Calculations on Rb2NaTlBr6 in P21/c with r2SCAN+rVV10 yield a Tl–Br nearest-neighbor distance of 2.75 Å, a Na–Br nearest-neighbor distance of 2.89 Å and a Rb–Br nearest-neighbor distance of 3.40 Å.
With r²SCAN, we obtain for Mg6Ag5Au in Cmmm a Mg–Au nearest-neighbor distance of 2.82 Å and a Mg–Ag nearest-neighbor distance of 2.83 Å.
Calculations on Cr5Rh6Cu in Immm, orthorhombic with r²SCAN yield a magnetic moment per atom of 0.0 μB/atom.
With r²SCAN, we obtain for Sr2TiPt4Sn3 in P-4m2 a Sn 5p electron count per atom (filled states) of 3.0 and a Sn 5p-band center vs. EF (occupied states) of -3.26 eV.
With r²SCAN, we obtain for LiHf(CO3)(PO4) in Pmn21 a splitting of the top two valence bands of 0.00 eV.
With r²SCAN, we obtain for CsTlAg2F6 in R3, rhombohedral an average QTAIM atomic volume of Cs of 34.6 Å^3, an average QTAIM atomic volume of Tl of 15.8 Å^3, an average QTAIM atomic volume of Ag of 20.4 Å^3 and an average QTAIM atomic volume of F of 15.5 Å^3.
With r²SCAN, we obtain for Pt3Ag7 in Amm2, orthorhombic an enthalpy of formation of 0.0 eV per atom.
Calculations on Y9In3C2 in P-3m1, trigonal with r²SCAN yield a N_4d(EF) of Y in states/(eV·Y atom) of 0.71, a N_5s(EF) of In in states/(eV·In atom) of 0.001, a N_5p(EF) of In in states/(eV·In atom) of 0.029 and a N_2p(EF) of C in states/(eV·C atom) of 0.019.
Calculations on C14H14N2O2S2 in P-1, triclinic with r2SCAN+rVV10 yield a C 2p electron count per atom (filled states) of 2.8, a VBM-referenced center of mass of the occupied C 2p partial DOS of -4.73 eV, a H 1s electron count per atom (filled states) of 0.7, a VBM-referenced center of mass of the occupied H 1s partial DOS of -5.83 eV, an O 2p electron count per atom (filled states) of 4.8 and a VBM-referenced center of mass of the occupied O 2p partial DOS of -4.08 eV.
With r²SCAN, we obtain for Pd8Sn in I4/mmm, tetragonal a worst-axis resistivity scaling figure of merit ρ0 × λ of 9.03 ×10⁻¹⁶ Ω m².
With r²SCAN, we obtain for NaLiMgF4 in Imma, orthorhombic an enthalpy of formation of -3.4 eV per atom.
Calculations on K2SrMnBr6 in P21/c, monoclinic with r2SCAN+U+rVV10 yield an average QTAIM atomic volume of K of 21.8 Å^3, an average QTAIM atomic volume of Sr of 19.1 Å^3, an average QTAIM atomic volume of Mn of 12.3 Å^3 and an average QTAIM atomic volume of Br of 40.7 Å^3.
With r²SCAN, we obtain for Ba6AuZn5 in Cmmm, orthorhombic an average QTAIM atomic volume of Ba of 30.6 Å^3, an average QTAIM atomic volume of Au of 39.7 Å^3 and an average QTAIM atomic volume of Zn of 35.7 Å^3.
Calculations on C6H12CaO12Zn in C2/c, monoclinic with r2SCAN+rVV10 yield a H–O nearest-neighbor distance of 0.97 Å, a H–C nearest-neighbor distance of 1.09 Å, a C–O nearest-neighbor distance of 1.25 Å, a Zn–O nearest-neighbor distance of 2.04 Å and a Ca–O nearest-neighbor distance of 2.38 Å.
Calculations on Li3FeO2F2 in P2/c, monoclinic with r2SCAN+U yield an electron density-of-states effective mass of 21 m₀, a NC (300 K) of 2.4e+21 cm⁻³, a spacing of the two lowest conduction bands in the spin channel of the CBM of 0.00 eV, an effective mass of a hole (m*h) of 24 m₀, a mh* (DOS) of 18 m₀ and an effective DOS Nv (T = 300 K) of 2e+21 cm⁻³.
With r2SCAN+rVV10, we obtain for TlScTe2 in P63/mmc, hexagonal a CBM effective mass of 0.78 m₀.
Calculations on ZnGeAsP in I212121, orthorhombic with r2SCAN shifted to the HSE06 gap yield a calculated absorption onset relative to the band gap of 0.11 eV, an absorption threshold for vertical transitions at α = 10 μm⁻¹ of 2.47 eV, a linear absorption coefficient (direct transitions, 589 nm) of 3.6 per μm and an ideal solar conversion efficiency of a 0.5 micron thick PV cell without phonon-assisted absorption of 25.3 %.
Calculations on Y2In in Pnma, orthorhombic with r²SCAN yield a magnetic moment per atom of 0.3 μB/atom.
With r²SCAN, we obtain for Y3MgN in Cmmm, orthorhombic a real part of the dielectric function at 633 nm of 5.2 and a dielectric loss factor ε″ at 633 nm wavelength of 16.
With r2SCAN+rVV10, we obtain for La4IrTeSe2 in P2/m, monoclinic a N_5d(EF) of La in states/(eV·La atom) of 0.89, a N_4f(EF) of La in states/(eV·La atom) of 0.092, a N_5d(EF) of Ir in states/(eV·Ir atom) of 0.18, a N_5s(EF) of Te in states/(eV·Te atom) of 0.003, a N_5p(EF) of Te in states/(eV·Te atom) of 0.072 and a N_4p(EF) of Se in states/(eV·Se atom) of 0.077.
With r²SCAN, we obtain for ZrTi2NiIr2Al3 in Amm2 (remark: metallic, and in good metals electrons carry most of the heat) a ratio of bulk modulus to shear modulus of 1.97, a longitudinal acoustic velocity of 5.89 km s⁻¹, a sound velocity vT (shear mode) of 3.24 km s⁻¹, an average elastic wave velocity vm of 3.61 km s⁻¹, a TD of 432 K and a κph,min of 1.1 W/(m K).
Calculations on Ba3Sb2F in Cmcm, orthorhombic with HSE06 yield a calculated band gap Eg of 0.0 eV.
Calculations on CaZnGe in Pnma, orthorhombic with r²SCAN yield an absorptive part of the interband relative permittivity at 3 eV of 21 and an absorptive part of the interband relative permittivity at 5 eV of 5.6.
With r2SCAN shifted to the HSE06 gap + spin-orbit coupling, we obtain for La(OH)2I in P21/m a n∞ of 2.01, an optical dielectric constant of 4.03, an index of refraction n for 589 nm light of 2.06, a double refraction at long wavelengths of 0.066, a Δn at 589 nm of 0.072 and an Abbe no. of 27.
Calculations on Y3Ag2Zn4 in C2/m, monoclinic with r²SCAN yield an energy width ΔE of the hyperbolic window of 0.00 eV and a mean imaginary part of the interband dielectric function from 800 to 2500 nm of 36.
With r²SCAN, we obtain for WRh2Zn2 in Cmmm, orthorhombic an absorptive part of the interband relative permittivity at 3 eV of 17 and an absorptive part of the interband relative permittivity at 5 eV of 11.
With r²SCAN, we obtain for AgCrHfS4 in P2, monoclinic a CBM effective mass of 1.20 m₀.
Calculations on Zr9Mo4S in P63/mmc, hexagonal with r²SCAN yield an electronic density of states at the Fermi level N(EF) of 0.85 per eV per atom.
With GW (G0W0@r2SCAN), we obtain for defect chalcopyrite cadmium gallium selenide a calculated direct band gap of 2.80 eV, a quasiparticle renormalization factor Z at the VBM of 0.77, a quasiparticle weight at the conduction band minimum of 0.80, a bandgap calculated with spin–orbit coupling (SOC) of 2.67 eV and a calculated minimum direct band gap with spin-orbit coupling of 2.67 eV. Experimentally, CdGa2Se4 (I-4) has a smallest direct gap of 2.43 eV (direct, optical absorption) and a band gap of 2.43 eV.
With r²SCAN, we obtain for PdAm(IO3)4 in P1 (remark: One compound that might be among its lowest competing phases, AmI3O9 (space group P2_1/c, with 52 atoms in its primitive cell), went uncalculated, so the energy above the hull may be too low) an energy above the convex hull of 73 meV/atom.
Calculations on K3LiZn2F9 in P-3m1 with r²SCAN yield an average QTAIM atomic volume of K of 17.1 Å^3, an average QTAIM atomic volume of Li of 3.0 Å^3, an average QTAIM atomic volume of Zn of 7.7 Å^3 and an average QTAIM atomic volume of F of 13.4 Å^3.
With r²SCAN, we obtain for Y2AuGe3 in Fmmm, orthorhombic a ħω_p (intraband, unscreened) of 3.14 eV, a smallest principal Drude plasma energy ħω_p of 2.62 eV, an energy of the lowest plasmon mode of 15.30 eV, a solar absorptance of an opaque sample of 45 %, a daylight transmittance of a 10 nm film of 20 % and an energy width ΔE of the hyperbolic window of 0.00 eV.